r²SCAN+U run on tetragonal potassium ferrite (KFeO2) in I-4, no. 82 finished: largest atom-resolved magnetic moment = 3.71 μ_B, magnetisation μ0M = 0.10 T, E(lowest non-FM order) − E(FM) = -308 meV per magnetic atom; vs measured: KFeO2 (Pbca): ordered moment 3.91 μB (for Fe)
r²SCAN+U run on triclinic CsMnF4 in P1, no. 1 (remark: the magnetic order is undecided) finished: largest atom-resolved magnetic moment = 3.26 μ_B, magnetisation μ0M = 0.39 T, E(lowest non-FM order) − E(FM) = 0.0 meV per magnetic atom; vs measured: CsMnF4 (phase not stated): ordered moment 4.04 μB (for Mn, 2.2 K, neutron powder diffraction)
DFT (r2SCAN) run on monoclinic manganese monoxide (MnO) in C2/m, no. 12 finished: largest atom-resolved magnetic moment = 3.98 μ_B, magnetisation μ0M = 0.00 T, E(lowest non-FM order) − E(FM) = -149 meV per magnetic atom; vs measured: MnO (phase not stated): ordered moment 4.58 μB (for Mn, type-II antiferromagnetic phase)
r²SCAN+U run on Cs2CoO3 in Cm finished: largest atom-resolved magnetic moment = 2.88 μ_B, magnetisation μ0M = 0.00 T, E(lowest non-FM order) − E(FM) = -6 meV per magnetic atom
r²SCAN+rVV10 run on monoclinic Cs4CrP2Te in P2/m, no. 10 finished: largest atom-resolved magnetic moment = 1.67 μ_B, magnetisation μ0M = 0.00 T, E(lowest non-FM order) − E(FM) = -38 meV per magnetic atom
r²SCAN+U run on triclinic La2CrO2Cl4 in P-1, no. 2 finished: largest atom-resolved magnetic moment = 3.02 μ_B, magnetisation μ0M = 0.00 T, E(lowest non-FM order) − E(FM) = -5 meV per magnetic atom
DFT (r2SCAN) run on monoclinic VSeS in P21/m, no. 11 finished: largest atom-resolved magnetic moment = 1.13 μ_B, magnetisation μ0M = 0.22 T, spin polarization ratio at the Fermi energy (absolute value) = 61 %, E(lowest non-FM order) − E(FM) = 7 meV per magnetic atom
r²SCAN+rVV10 run on Cs2HgNiCl6 in Fm-3m finished: largest atom-resolved magnetic moment = 1.54 μ_B, magnetisation μ0M = 0.00 T, E(lowest non-FM order) − E(FM) = -61.7 meV per magnetic atom
DFT (PBEsol) run on tetragonal ZnMnSe2 in P-4m2, no. 115 finished: largest atom-resolved magnetic moment = 3.90 μ_B, magnetisation μ0M = 0.00 T, E(lowest non-FM order) − E(FM) = -200 meV per magnetic atom
DFT (PBE) run on monoclinic manganese(II) pyroarsenate (Mn2As2O7) in C2, no. 5 finished: largest atom-resolved magnetic moment = 4.11 μ_B, magnetisation μ0M = 0.00 T, E(lowest non-FM order) − E(FM) = -31 meV per magnetic atom
DFT (r2SCAN) run on tetragonal SRO (SrRuO3) in I4/mmm, no. 139 finished: largest atom-resolved magnetic moment = 1.12 μ_B, magnetisation μ0M = 0.38 T, spin polarization ratio at the Fermi energy (absolute value) = 100 %, E(lowest non-FM order) − E(FM) = 81 meV per magnetic atom; vs measured: SrRuO3 (Pnma): ordered moment 1.4 μB (for Ru, neutron powder diffraction); SrRuO3 (orthorhombic, Pnma): saturation magnetisation 0.25 T (0 K)
DFT (PBE) run on CrSbO4 in Cmmm finished: largest atom-resolved magnetic moment = 2.33 μ_B, magnetisation μ0M = 0.00 T, E(lowest non-FM order) − E(FM) = -20 meV per magnetic atom
r²SCAN+U run on orthorhombic SrCdMn2O6 in C2221, no. 20 finished: largest atom-resolved magnetic moment = 2.55 μ_B, magnetisation μ0M = 0.00 T, E(lowest non-FM order) − E(FM) = -29 meV per magnetic atom
DFT (r2SCAN) run on tetragonal Ti2VN3 in I4/mmm, no. 139 finished: largest atom-resolved magnetic moment = 1.45 μ_B, magnetisation μ0M = 0.00 T, spin polarization ratio at the Fermi energy (absolute value) = 0.0 %, E(lowest non-FM order) − E(FM) = -106 meV per magnetic atom
DFT (r2SCAN) run on Sr2CoIrO6 in Fm-3m finished: largest atom-resolved magnetic moment = 2.80 μ_B, magnetisation μ0M = 0.58 T, spin polarization ratio at the Fermi energy (absolute value) = 100 %, E(lowest non-FM order) − E(FM) = 108 meV per magnetic atom
r²SCAN+U run on KMnVO4 in I-4 finished: largest atom-resolved magnetic moment = 3.94 μ_B, magnetisation μ0M = 0.00 T, E(lowest non-FM order) − E(FM) = -8 meV per magnetic atom